Computed values

With rVV10, we obtain for C20H14MnO10 [P-1] (remark: doubtful) a hole mass (harmonic mean over directions) of 6.919 m_e.

With DFT-PBEsol, we obtain for ordered KFeAl<sub>0.5</sub>Ga<sub>0.5</sub>H<sub>6</sub> [C2] (remark: doubtful) a hole mass (harmonic mean over directions) of 7.847 m_e.

Calculations on Xe [Im-3m] with rVV10 (remark: doubtful) yield a hole mass (harmonic mean over directions) of 1.183 m_e.

With DFT-PBEsol, we obtain for ZnGa<sub>3</sub>AsTe<sub>4</sub> [P1] (with the lattice vectors of ZnIn<sub>3</sub>AsTe<sub>4</sub>) a hole mass (harmonic mean over directions) of 0.182 m_e.

Calculations on C4Si [R3m] with DFT-PBEsol yield a hole mass (harmonic mean over directions) of 0.555 m_e.

With DFT-PBEsol, we obtain for AsBa2Br [R-3m] (remark: doubtful) a hole mass (harmonic mean over directions) of 1.133 m_e.

Calculations on LaTaN<sub>2</sub>O [Fmmm] (+3% strain along the [100] axis, no transverse cell relaxation) with DFT-PBEsol yield a hole mass (harmonic mean over directions) of 0.303 m_e, an energy relative to the unstrained cell of 13.08 meV/atom and a uniaxial stress, positive in tension of 10.67 GPa.

With r²SCAN+rVV10, we obtain for KAlO<sub>2</sub> [Pbca] (-0.8% biaxial strain parallel to (001)) (remark: doubtful) a hole mass (harmonic mean over directions) of 3.363 m_e.

With SOGGA, we obtain for CdSbS<sub>2</sub>Cl [C2/m] a hole mass (harmonic mean over directions) of 0.974 m_e.

With DFT-PBEsol, we obtain for HMnOI [Pmc2<sub>1</sub>] (biaxially strained by -3% in the (010) plane, cell otherwise fixed) a hole mass (harmonic mean over directions) of 0.489 m_e, a largest spin moment on one atom of 4.331 μB, an energy relative to the unstrained cell of 10.95 meV/atom and a mean in-plane stress, positive in tension of -3.748 GPa.

Calculations on BaAl<sub>2</sub>TiO<sub>6</sub> [R3] (R3 ordering, 67% unlike pairs) with DFT-PBEsol (remark: doubtful) yield a hole mass (harmonic mean over directions) of 2.088 m_e.

Calculations on PbSO3 [P21/m] with TPSS yield a hole mass (harmonic mean over directions) of 2.256 m_e.

Calculations on C<sub>3</sub>I<sub>3</sub>N<sub>3</sub> [R-3c] with rVV10 (remark: doubtful) yield a hole mass (harmonic mean over directions) of 1.385 m_e.

With DFT-r2SCAN, we obtain for Al<sub>3</sub>GaBP<sub>5</sub> [Cm] (+2% axial strain in the [001] direction) a hole mass (harmonic mean over directions) of 0.303 m_e, an energy relative to the unstrained cell of 2.831 meV/atom and a uniaxial stress, positive in tension of 2.508 GPa.

Calculations on YSc<sub>2</sub>Ga<sub>2</sub>N<sub>5</sub> [I4/mmm] with DFT-r2SCAN yield a hole mass (harmonic mean over directions) of 0.331 m_e.

Calculations on Ba<sub>2</sub>SrTa<sub>2</sub>O<sub>8</sub> [R-3m] with DFT-HSE06 (remark: doubtful) yield a hole mass (harmonic mean over directions) of 2.570 m_e.

Calculations on C<sub>10</sub>H<sub>4</sub>Br<sub>4</sub>N<sub>2</sub> [Cc] (at 4 GPa) with DFT (LDA) (remark: doubtful) yield a hole mass (harmonic mean over directions) of 5.070 m_e.

With LDA+U, we obtain for C<sub>5</sub>FeO<sub>5</sub> [C2/c] (remark: doubtful) a hole mass (harmonic mean over directions) of 6.047 m_e.

Calculations on CaBi<sub>2</sub>O<sub>6</sub> [P-31m] with TM yield a hole mass (harmonic mean over directions) of 3.712 m_e.

With DFT-PBEsol, we obtain for CdSiF<sub>6</sub> [R-3] (remark: doubtful) a hole mass (harmonic mean over directions) of 2.667 m_e.

Calculations on Hg3SbI3 [Pm] with DFT-PBEsol (remark: doubtful: the gap is so narrow that the bands may be inverted) yield a hole mass (harmonic mean over directions) of 0.057 m_e.

Calculations on anti-Ruddlesden–Popper Ca<sub>4</sub>As<sub>2</sub>O (biaxially strained by +1.5% in the (100) plane, cell otherwise fixed) with vdW-DF-cx yield a hole mass (harmonic mean over directions) of 0.314 m_e.

With DFT-r2SCAN, we obtain for cubic KCdF<sub>3</sub> (remark: doubtful) a hole mass (harmonic mean over directions) of 1.018 m_e.

Calculations on MgSb<sub>2</sub>O<sub>6</sub> [P-42<sub>1</sub>m] with HLE17 (remark: doubtful) yield a hole mass (harmonic mean over directions) of 7.345 m_e.

Calculations on NaCl [R3m] with DFT-r2SCAN yield a hole mass (harmonic mean over directions) of 2.262 m_e.

Calculations on Tl<sub>3</sub>SeO<sub>4</sub>F [I4/mcm] with DFT (LDA) yield a hole mass (harmonic mean over directions) of 0.791 m_e.

With mTASK, we obtain for 2H-WSe<sub>2</sub> (+3.38% [1-100]/[11-20] shear strain) a hole mass (harmonic mean over directions) of 0.801 m_e and a median energy of the optical transitions of 4.759 eV. When WSe2 (1H monolayer, P63/mmc) is measured, the hole mass is 0.4 m_e (monolayer, doped, scanning SET compressibility).

Calculations on rhombohedral BiFeO<sub>3</sub> with DFT-r2SCAN (remark: doubtful) yield a hole mass (harmonic mean over directions) of 1.559 m_e.

Calculations on CO<sub>2</sub> [Cmce] (at 2 GPa) with optB86b-vdW yield a hole mass (harmonic mean over directions) of 2.422 m_e.

Calculations on Al<sub>2</sub>SSe<sub>2</sub> [I4<sub>1</sub>md] (-1.2% axial strain in the [110] direction) with MGGAC yield a hole mass (harmonic mean over directions) of 0.631 m_e.

Calculations on ordered LiSn<sub>0.5</sub>Ge<sub>0.5</sub>S<sub>2</sub> [Cm] (-0.5% biaxial strain parallel to (100)) with DFT (LDA) (remark: doubtful) yield a hole mass (harmonic mean over directions) of 0.611 m_e.

Calculations on K<sub>2</sub>CdTiO<sub>4</sub> [I-4] with r²SCAN+D3(BJ)-ATM (remark: doubtful) yield a hole mass (harmonic mean over directions) of 6.311 m_e.